DFT results

We ran r2SCAN+rVV10 on MoTlOCl4 in C2 (-0.75% biaxial strain in the (100) plane) and found that its cell volume per atom is 23.4 Å3/atom. When HfMo2N in Cmmm is calculated with PET-OMat-S (machine-learned potential), the cell volume per atom is 14.6 Å3/atom. When LaCo3Pd2 in Cmmm (uniaxial strain ε = -1% along [010]) is calculated with r2SCAN meta-GGA, the cell volume per atom is 16.3 Å3/atom. When Cs2H2SSe in P1 is calculated with r2SCAN meta-GGA, the cell volume per atom is 32.8 Å3/atom. When Ga3AlPSb3 in Cm (+2% biaxial strain in the (010) plane) is calculated with r2SCAN+D4, the cell volume per atom is 27.1 Å3/atom. We ran r2SCAN meta-GGA on K2LaYTe4 in P2/m and found that its cell volume per atom is 37.5 Å3/atom. When Zr2TiMo3N6 in P312 is calculated with PET-OMat-S (machine-learned potential), the cell volume per atom is 10.8 Å3/atom. We ran DFT (PBEsol) on MnGaGe in P4/nmm ((100)-plane biaxial strain: -3.6%) and found that its cell volume per atom is 13.9 Å3/atom. We ran HSE06+D3 on InGa3Te3S in P3m1 (+1% biaxial strain in the (0001) plane) and found that its cell volume per atom is 30.4 Å3/atom. When Pb2CdSnTe4 in R3m (uniaxial strain ε = +2% along [0001]) is calculated with HSE06 hybrid DFT, the cell volume per atom is 32.7 Å3/atom. We ran PET-OMat-S (machine-learned potential) on Co2Cu2Al in I4/mmm and found that its cell volume per atom is 11.5 Å3/atom. When MgMo2Si2 in P4/mbm is calculated with r2SCAN meta-GGA, the cell volume per atom is 14.5 Å3/atom. We ran r2SCAN meta-GGA on CdS in R3m ((0001)-plane biaxial strain: +1.5%) and found that its cell volume per atom is 25.8 Å3/atom. In the lab, unstrained CdS (F-43m) shows a volume of 24.81 Å³/atom (diffraction). When SiC in P42/mnm is calculated with DFT-LDA, the cell volume per atom is 10.7 Å3/atom. Experiment gives SiC (51-layer polytype, R3m) a volume of 10.34 Å³/atom (diffraction). When zinc-blende GaN (at 12 gigapascals) is calculated with PET-OMAD-S (machine-learned potential), the cell volume per atom is 10.7 Å3/atom. As measured, GaN (P63mc) at ambient pressure has a volume of 11.52 Å³/atom (diffraction). We ran DFT (PBEsol) on In3GaP2Sb2 in Pmm2 and found that its cell volume per atom is 28.3 Å3/atom. When ZrIr2Fe in P4/mmm is calculated with PET-OMat-S (machine-learned potential), the cell volume per atom is 15.0 Å3/atom. When LiAgIn2Te4 in I-4 is calculated with r2SCAN meta-GGA, the cell volume per atom is 33.7 Å3/atom. We ran SevenNet-l3i5 (machine-learned potential) on Cu4Cd2SiGeS8 in Pm and found that its cell volume per atom is 19.9 Å3/atom. When BaMgPt2Si in I-4m2 is calculated with DFT-LDA, the cell volume per atom is 20.1 Å3/atom. When NaAuH2 in R-3m is calculated with r2SCAN+D3(BJ), the cell volume per atom is 13.9 Å3/atom. We ran HSEsol+SOC on WCr2 in Fmmm and found that its cell volume per atom is 12.6 Å3/atom. When VRuIrGa in F-43m (at 3 gigapascals) is calculated with r2SCAN+rVV10, the cell volume per atom is 13.4 Å3/atom. When HfZrTi2N4 in Cmmm is calculated with DFT-LDA, the cell volume per atom is 10.4 Å3/atom. When BaCdPt2In in F222 is calculated with OFR2, the cell volume per atom is 23.5 Å3/atom. When TiNiCuAl in F-43m (+1% biaxial strain in the (001) plane) is calculated with HSE06 hybrid DFT, the cell volume per atom is 13.0 Å3/atom. We ran HSE06 hybrid DFT on SeO2 in Fdd2 and found that its cell volume per atom is 14.3 Å3/atom. Measurements on SeO2 (P42/mbc) find a volume of 14.58 Å³/atom (139 K, diffraction). When VW2N3 in R32 is calculated with HSE12, the cell volume per atom is 9.4 Å3/atom. When anti-ReO3-type Na3N is calculated with DFT (PBEsol), the cell volume per atom is 26.0 Å3/atom. Measurements on it find a volume of 26.37 Å³/atom (293 K, diffraction). When MgZn2O3 in I4/mmm is calculated with rigid-ion Morse (force field), the cell volume per atom is 9.2 Å3/atom. When InGa5N6 in P3m1 is calculated with r2SCAN meta-GGA, the cell volume per atom is 12.0 Å3/atom. When ZrVW in P4/nmm is calculated with r2SCAN meta-GGA, the cell volume per atom is 17.2 Å3/atom.